First-principles data

Q: What does DFT-PBEsol give for ZrGeO₄ (No. 65)?
A: The bulk modulus is 218 GPa.
In experiments on ZrGeO4 (I41/a), the bulk modulus is 238 GPa (high-pressure angle-dispersive powder X-ray diffraction).

Task: estimate the PET-OMAD-S (machine-learned potential) result for CsRbZrCl6 (F-43m).
Answer: bulk modulus 13 GPa

Task: estimate the MACE-MPA-0 (machine-learned potential) result for YSi2NbO8 (I-4m2).
Answer: bulk modulus 183 GPa

Q: What does DFT (LDA) give for 1T-ZrSe₂ (No. 164)?
A: The bulk modulus is 40 GPa.

Task: estimate the DFT (r2SCAN) result for hexagonal diamond Si (P63/mmc).
Answer: bulk modulus 97 GPa
When Si (diamond cubic, Fd-3m) is measured, the bulk modulus is 97.6 GPa (single crystal, 300 K, picosecond acoustics phonon imaging in DAC).

Q: What does EAM (force field) give for Ag2CuAl (C2/c)?
A: The bulk modulus is 122 GPa.

Q: What does rigid-ion Morse (force field) give for BaCa₂Ti₃O₉ (No. 65)?
A: The bulk modulus is 172 GPa.

Task: estimate the SevenNet-l3i5 (machine-learned potential) result for GeO₂ (No. 12).
Answer: bulk modulus 162 GPa
When GeO2 (P42/mnm) is measured, the bulk modulus is 259 GPa (single crystal, ultrasonics).

Q: What does DFT-PBEsol give for L12 Fe₃Ni (No. 221) (remark: doubtful)?
A: The bulk modulus is 158 GPa.

Q: What does EAM (force field) give for AgCu₂Al₂ (No. 160)?
A: The bulk modulus is 113 GPa.

Q: What does DFT (LDA) give for RbSnBr₃ (No. 221) (at a pressure of 2 GPa)?
A: The bulk modulus is 34 GPa.

Task: estimate the SevenNet-0 (machine-learned potential) result for Sr₂SiN₂Cl₂ (No. 12).
Answer: bulk modulus 40 GPa